CdPb<sub>5</sub>S<sub>2</sub>Se<sub>4</sub> [P1, triclinic] (on the lattice of CdHg5S2Se4) was studied in HSE06, where its calculated E<sub>gap</sub> equals 0.79 eV.
Within r2SCAN, Cu<sub>2</sub>Al [Cmcm, orthorhombic] is found to have a calculated E<sub>gap</sub> of 0.00 eV.
In experiments on Pt (Fm-3m), the band gap is 0 eV (a metal, no gap). Within LDA+SOC, platinum (Pt) [P6<sub>3</sub>/mmc, hexagonal] is found to have a calculated E<sub>gap</sub> of 0.00 eV.
Within B1WC, TiRuAl<sub>2</sub> [F-43m, cubic] is found to have a calculated E<sub>gap</sub> of 1.18 eV.
Within HSE06, Ti<sub>4</sub>VIr<sub>3</sub> [I4/mmm, tetragonal] is found to have a calculated E<sub>gap</sub> of 0.00 eV.
VRh<sub>2</sub>Ga [Fm-3m, cubic] was studied in LDA, where its calculated E<sub>gap</sub> equals 0.00 eV.
Within WC, ordered YSc<sub>0.5</sub>In<sub>0.5</sub>N<sub>2</sub> [Pmmm, orthorhombic] (at 2.5 GPa) is found to have a calculated E<sub>gap</sub> of 0.66 eV.
Within PBEsol+D3(BJ), Na<sub>3</sub>AuSe<sub>2</sub> [R-3c, rhombohedral] is found to have a calculated E<sub>gap</sub> of 1.94 eV.
As measured, Zr0.5Ti0.5O2 (alloy, Pbcn) has a band gap of 3.65 eV (diffuse reflectance at room temperature). Within SCAN0, ordered Zr<sub>0.5</sub>Ti<sub>0.5</sub>O<sub>2</sub> [Pmc2<sub>1</sub>, orthorhombic] is found to have a calculated E<sub>gap</sub> of 5.45 eV.
ordered Hf<sub>0.5</sub>Zr<sub>0.5</sub>S<sub>2</sub> [P2/m, monoclinic] (-3% uniaxial strain along [010]) was studied in HSE06+D3, where its calculated E<sub>gap</sub> equals 1.49 eV.
Measurements on Cd0.5Zn0.5S0.5Se0.5 (wurtzite, P63mc) find a band gap of 2.43 eV (film, 300 K, optical transmission). Within DD-RSH-CAM, ordered Cd<sub>0.5</sub>Zn<sub>0.5</sub>S<sub>0.5</sub>Se<sub>0.5</sub> [P3m1, trigonal] is found to have a calculated E<sub>gap</sub> of 2.78 eV.
Within evGW0@r2SCAN, aluminum orthoniobate (AlNbO<sub>4</sub>) [P2/c, monoclinic] (+2% biaxial strain in the (100) plane) is found to have a calculated E<sub>gap</sub> of 5.07 eV.
Experimentally, HgIn2Se4 (I-4) has a band gap of 1.45 eV. Within PBEsol, mercury indium selenide (HgIn<sub>2</sub>Se<sub>4</sub>) [I-4, tetragonal] is found to have a calculated E<sub>gap</sub> of 0.51 eV.
Na<sub>4</sub>IrO<sub>4</sub> [C2/m, monoclinic] was studied in HSE06, where its calculated E<sub>gap</sub> equals 2.11 eV.
Within HSE06, Ca<sub>4</sub>ClF<sub>7</sub> [Pm, monoclinic] is found to have a calculated E<sub>gap</sub> of 7.34 eV.
ordered In<sub>0.2</sub>Ga<sub>0.4</sub>Al<sub>0.4</sub>P [I-4m2, tetragonal] (on the lattice of InGa2Al2As5) was studied in HSE06, where its calculated E<sub>gap</sub> equals 1.77 eV.